When AuCl3 in #14 is calculated with HSEsol, the lattice parameter along the a axis is 6.828 angstrom, the unit-cell edge length b is 11.162 angstrom, the unit-cell edge length c is 6.624 angstrom and the β is 114.85 °. Experiment gives it a = 6.57, b = 11.04, c = 6.44 Å (X-ray cell quoted from Acta Cryst. 11, on the paper's own axes).
When MAX-phase Ti2AlN is calculated with optB88-vdW, the lattice parameter along the a axis is 2.993 angstrom and the unit-cell edge length c is 13.591 angstrom. In experiments on Ti2AlN (P63/mmc), a = 2.994, c = 13.61 Å (H phase, hexagonal).
We ran PBE0 on α-Bi2O2(SeO3) and found that its lattice parameter along the a axis is 11.652 angstrom, its unit-cell edge length b is 16.470 angstrom and its unit-cell edge length c is 5.498 angstrom. As measured, it has a = 11.425, b = 16.244, c = 5.487 Å (293 K, diffraction, on the paper's own axes).
We ran revPBE on antifluorite Li2Te and found that its lattice parameter along the a axis is 6.597 angstrom. When it is measured, a = 6.504 Å (antifluorite).
We ran HSE on 1T-VSe2 in #164 and found that its lattice parameter along the a axis is 3.434 angstrom and its unit-cell edge length c is 6.877 angstrom. In the lab, it shows a = 3.355, c = 6.108 Å (1T trigonal, powder x-ray diffraction).
We ran GGA-PBE on Hg3Se2Br2 in #12 and found that its lattice parameter along the a axis is 19.018 angstrom, its unit-cell edge length b is 9.674 angstrom, its unit-cell edge length c is 9.788 angstrom and its β is 90.54 °. Experiment gives it a = 17.529, b = 9.408, c = 9.775 Å (on the paper's own axes).
When rhombohedral BiFeO3 is calculated with revTPSS, the lattice parameter along the a axis is 5.575 angstrom and the unit-cell edge length c is 13.705 angstrom. Experiment gives it a = 5.579, c = 13.869 Å (298 K, diffraction).
When D88 Ti5Si3 is calculated with optB86b-vdW, the lattice parameter along the a axis is 7.441 angstrom and the unit-cell edge length c is 5.097 angstrom. In the lab, it shows a = 7.456, c = 5.149 Å (polycrystal, 295 K, X-ray diffraction).
We ran SCAN on δ-YH2 in Fm-3m and found that its lattice parameter along the a axis is 5.196 angstrom. In experiments on YH2 (Fm-3m), a = 5.21 Å (β (fluorite), 300 K).
When ThSi2-type BaGe2 in I41/amd is calculated with r2SCAN+D4, the lattice parameter along the a axis is 4.773 angstrom and the unit-cell edge length c is 14.679 angstrom. As measured, it has a = 4.769, c = 14.737 Å (diffraction).
We ran r2SCAN0 on B20 MnSi in P213 and found that its lattice parameter along the a axis is 4.805 angstrom. Measurements on it find a = 4.557 Å (cubic).
We ran HSEsol on YbAgGe in #189 and found that its lattice parameter along the a axis is 6.995 angstrom and its unit-cell edge length c is 4.380 angstrom. When it is measured, a = 7.05, c = 4.14 Å (ZrNiAl type, 298 K).
When half-Heusler MnNiSb in #216 is calculated with BEEF-vdW, the lattice parameter along the a axis is 5.964 angstrom. As measured, it has a = 5.93 Å (half-Heusler).
When TiAl3-type TaPd3 is calculated with HSE, the lattice parameter along the a axis is 3.883 angstrom and the unit-cell edge length c is 8.011 angstrom. Experimentally, it has a = 3.88, c = 7.978 Å (D022).
When B20 RuGe is calculated with r2SCAN0, the lattice parameter along the a axis is 4.805 angstrom. In the lab, it shows a = 4.846 Å (FeSi type, x-ray diffraction).
When KCl is calculated with BLYP, the lattice parameter along the a axis is 6.469 angstrom. As measured, KCl (Fm-3m) has a = 6.28 Å (298 K, x-ray diffraction).
We ran optB88-vdW on CeRhIn5 in #123 and found that its lattice parameter along the a axis is 4.705 angstrom and its unit-cell edge length c is 7.574 angstrom. Measurements on CeRhIn5 (P4/mmm) find a = 4.652, c = 7.544 Å (single crystal, single-crystal X-ray diffraction).
When Ru3Sn7 in #229 is calculated with GGA-PBE, the lattice parameter along the a axis is 9.473 angstrom. In the lab, it shows a = 9.35 Å (D8f).
When tetragonal TlInSe2 in #140 is calculated with r2SCAN0, the lattice parameter along the a axis is 8.163 angstrom and the unit-cell edge length c is 6.876 angstrom. As measured, it has a = 8.084, c = 6.844 Å (TlSe type, 298 K, X-ray powder diffraction).
We ran r²SCAN on antiferroelectric orthorhombic PbHfO3 and found that its lattice parameter along the a axis is 5.861 angstrom, its unit-cell edge length b is 11.726 angstrom and its unit-cell edge length c is 8.186 angstrom. When it is measured, a = 5.856, b = 11.729, c = 8.212 Å (100 K, diffraction, on the paper's own axes).
We ran PBE+D3 on chalcopyrite AgFeSe2 and found that its lattice parameter along the a axis is 5.844 angstrom and its unit-cell edge length c is 10.746 angstrom.
When EuVO4 in #141 is calculated with PBE+U, the lattice parameter along the a axis is 7.338 angstrom and the unit-cell edge length c is 6.423 angstrom. Measurements on it find a = 7.236, c = 6.366 Å (powder XRD at ambient conditions).
We ran r²SCAN on rocksalt SrSe and found that its lattice parameter along the a axis is 6.275 angstrom. As measured, SrSe (Fm-3m) has a = 6.23 Å (cF8).
When BaSm2Ti4O12 in Pm is calculated with r2SCAN0, the lattice parameter along the a axis is 12.112 angstrom, the unit-cell edge length b is 7.576 angstrom, the unit-cell edge length c is 22.334 angstrom and the β is 90.39 °.
When Cr7C3 in Pnma is calculated with RPBE, the lattice parameter along the a axis is 4.532 angstrom, the unit-cell edge length b is 6.937 angstrom and the unit-cell edge length c is 12.143 angstrom. In experiments on it, a = 4.526, b = 7.01, c = 12.142 Å (diffraction, on the paper's own axes).
We ran vdW-DF3-opt2 on antifluorite Be2B and found that its lattice parameter along the a axis is 4.557 angstrom. In experiments on Be2B (Fm-3m), a = 4.661 Å (fluorite type).
We ran B3LYP on DyFeO3 in Pnma and found that its lattice parameter along the a axis is 5.633 angstrom, its unit-cell edge length b is 7.683 angstrom and its unit-cell edge length c is 5.318 angstrom. As measured, it has a = 5.304, b = 5.598, c = 7.624 Å (orthorhombic perovskite, powder, 300 K, Pbnm setting, x-ray diffraction, on the paper's own axes).
When Fe2Ge3 in P-4c2 is calculated with r2SCAN+D4, the lattice parameter along the a axis is 5.547 angstrom and the unit-cell edge length c is 8.982 angstrom. As measured, it has a = 5.585, c = 8.94 Å.
We ran r2SCANh on tolbachite (CuCl2) in C2/m and found that its lattice parameter along the a axis is 6.947 angstrom, its unit-cell edge length b is 3.298 angstrom, its unit-cell edge length c is 6.834 angstrom and its β is 118.73 °. Measurements on it find a = 6.904, b = 3.3, c = 6.824 Å (298 K, powder X-ray diffraction, on the paper's own axes).
When ordered In0.5Al0.5P in #122 is calculated with HSE06+D3, the lattice parameter along the a axis is 5.621 angstrom and the unit-cell edge length c is 11.191 angstrom.
We ran revPBE+D3 on hexagonal close-packed Re and found that its lattice parameter along the a axis is 2.749 angstrom and its unit-cell edge length c is 4.443 angstrom. When it is measured, a = 2.761, c = 4.456 Å (295 K, x-ray diffraction).
We ran optB86b-vdW on CsCl-type NH4Cl in #215 and found that its lattice parameter along the a axis is 3.813 angstrom.